Computed values

indium gallium sulfide InGaS<sub>2</sub> (No. 160); r2SCAN+D3(BJ); B<sub>0</sub>: 38 GPa
B1 zirconium nitride; DFT-LDA; B<sub>0</sub>: 286 GPa; vs experiment: bulk modulus = 248 GPa
Fe9NiPtPd (Pm); PET-OMat-S (machine-learned potential); B<sub>0</sub>: 142 GPa
Ni4SeTe3 (P4mm); DFT-LDA; B<sub>0</sub>: 57 GPa